EuO in Fm-3m; r2SCAN (remark: doubtful: it includes the strain energy of another functional's geometry); formation energy: -3.04 eV/atom [experimental value: formation enthalpy = -607.1 kJ/mol (powder, 298 K, solution microcalorimetry in HCl)]
B2 RuTi in Pm-3m, cubic, Zn$_\text{Ti}$, with 25% zinc; PBE; electronic DOS in a window of about ±0.4 eV centered on the Fermi energy: 0.639 states/eV per atom
Mg3ZnCl8 in P1; SevenNet-l3i5 (machine-learned potential); G$_{VRH}$: 3.41 GPa; Young's modulus E in the Hill approximation: 8.20 GPa; ω$_{max}$(Γ) of the simulation cell: 350.7 cm⁻¹; mixing enthalpy with respect to Pna21 ZnCl$_{2}$ and Pna21 MgCl$_{2}$: 1.724 meV atom⁻¹; Poisson's ratio from the Hill-averaged bulk and shear moduli: 0.201; aggregate compressional wave velocity V$_{P}$: 2.248 km s⁻¹
Nb$_{2}$CN in Imm2, orthorhombic, V$_\text{C}^{×}$, vs. pure elements, 32 atoms/cell; r2SCAN; defect formation enthalpy ΔH$_{f}$: 1.68 eV
Hf$_{2}$ZrC$_{3}$ in P-3m1, trigonal, C$_\text{i}^{×}$, vs. pure elements, 24 atoms/cell; SevenNet-l3i5 (machine-learned potential); defect formation enthalpy ΔH$_{f}$: 3.40 eV
HfSnS$_{4}$ in P3m1, trigonal, P$_\text{S}$ (site 1 of 4), 1 out of 16; PBE (remark: doubtful); M$_{tot}$ per cell: 0.214 μ_B; maximum local spin moment: 0.079 μ_B
Ni2AuAg in C2/m; PBE; cell volume per atom: 14.5 Å³ per atom
In5P2Sb3 in Imm2, (100) surface, 8.9 Å film; r2SCAN; VBM depth below vacuum: 5.03 eV
(11-20) InAlCTe surface in R3m, rhombohedral, slab thickness = 7.2 Å; SevenNet-l3i5 (machine-learned potential); γ$_{surf}$: 0.51 J/m^2
MoSeTe in P-6m2, hexagonal, Se$_\text{Mo}^{×}$ (next to 6 Se), vs. pure elements, 24 atoms/cell; rev-vdW-DF2 (remark: doubtful: it includes the strain energy of another functional's geometry); defect formation enthalpy ΔH$_{f}$: 4.46 eV
dolomite-type MgCdC$_{2}$O$_{6}$ in R-3, rhombohedral, Al$_\text{C}$, 1 out of 8; HSE06@PBE; theoretical largest energy gap near the Fermi level: 3.983 eV; theoretical energy separation between the highest filled and lowest empty states: 0.791 eV; M$_{tot}$ per cell: 1 μ_B; maximum local spin moment: 0.144 μ_B
HfZrTiN$_{3}$ in P3m1, trigonal, vanadium substitutional on Ti, doped at 1 in 4, biaxially strained by +3% in the (0001) plane; PBEsol; unit cell dimension a: 3.230 Å; c: 7.415 Å; mean dopant–neighbour distance over the 6 closest atoms: 2.201 Å; ΔV$_{atom}$/V$_{atom}$: -0.626 %
BaThTe$_{4}$ in C2/m, monoclinic; PBEsol; bulk modulus B$_{0}$: 38 GPa
bcc K; PET-OMat-S (machine-learned potential); cell volume per atom: 72.9 Å³ per atom [experimental value: volume = 71.77 Å³/atom (66 K, diffraction)]
CdHgZn$_{2}$S$_{4}$ in Cm, monoclinic, Hg$_\text{Cd}^{×}$, +1% biaxial strain in the (10-10) plane, 32-atom supercell; PBE; theoretical largest energy gap near the Fermi level: 0.859 eV; theoretical energy separation between the highest filled and lowest empty states: 0.859 eV
MoP in P-6m2, (11-20) surface, 6.4 Å film; revPBE; electronic DOS in a window of about ±0.2 eV centered on the Fermi energy: 0.727 states/eV per atom
BN in P-6m2, hexagonal, 2D sheet, 1 ML; LDA; VBM depth below vacuum: 6.08 eV
Li2GaPTe in P4/mmm; r²SCAN+D3(BJ); theoretical energy band gap: 0.00 eV
MoO$_{3}$ in P6/mmm, hexagonal; PBEsol; formation energy: -1.90 eV/atom [experimental value: MoO3 (orthorhombic MoO3 type, Pnma): formation enthalpy = -180.3 kcal/mol (298 K)]
Ga$_{2}$AlAs$_{3}$ in P3m1, trigonal, Si$_\text{Ga}$ (site 1 of 2), 1 out of 8; PBE; substitutional energy: 1.25 eV
(100) Hf$_{2}$Si surface in I4/mcm, tetragonal, slab thickness = 9.7 Å; LDA; γ$_{surf}$: 2.94 J/m^2
2H-WTe2 in P63/mmc, sheet, 4 layers; r2SCAN; VBM depth below vacuum: 4.72 eV
AgCu$_{2}$Sn in P2$_{1}$/m, monoclinic; r2SCAN (remark: doubtful: it includes the strain energy of another functional's geometry); formation energy: 0.10 eV/atom
InGaAl2Se6 in R3; PET-OMAD-S (machine-learned potential); G$_{VRH}$: 27.94 GPa; Young's modulus E in the Hill approximation: 74.33 GPa; ω$_{max}$(Γ) of the simulation cell: 297.0 cm⁻¹; mixing enthalpy with respect to R3c InAlSe$_{3}$ and R3c GaAlSe$_{3}$: 2.625 meV atom⁻¹
Ta2O5 in Cmmm, N substituting for O (site 3 of 3), under +1.5% of biaxial strain in the (001) plane, 1 in 20; r2SCAN; M$_{tot}$ per cell: 1 μ_B; maximum local spin moment: 0.628 μ_B
CdInAlO$_{4}$ in R3m, rhombohedral; PBE; directionally averaged hole effective mass (harmonic mean): 2.965 m0; G$_{VRH}$: 40.48 GPa; Young's modulus E in the Hill approximation: 111.2 GPa; C11: 199.6 GPa; C12: 106.1 GPa
(110) TaW surface in Pm-3m, cubic, slab thickness = 6.9 Å; PBE; γ$_{surf}$: 2.95 J/m^2
4Hc-TaSe2 in P63mc, sheet, 1 layer; PBE+D3(BJ); electronic DOS in a window of about ±0.2 eV centered on the Fermi energy: 0.805 states/eV per atom
TiWSi$_{4}$ in F222, orthorhombic, V$_\text{W}^{×}$, vs. pure elements, 36 atoms/cell; PET-MAD-S 1.6 (machine-learned potential); defect formation enthalpy ΔH$_{f}$: 2.86 eV
(0001) ordered Ba$_{0.2}$Sr$_{0.8}$ surface in R-3m, rhombohedral, slab thickness = 17.2 Å; PET-MAD-S 1.6 (machine-learned potential); γ$_{surf}$: 0.36 J/m^2
ZrPt, (001)-oriented film, ca. 8 Å thick; PBEsol; work function Φ: 4.16 eV
AgBiO$_{2}$ in R-3m, rhombohedral; HSE06; theoretical energy band gap: 1.89 eV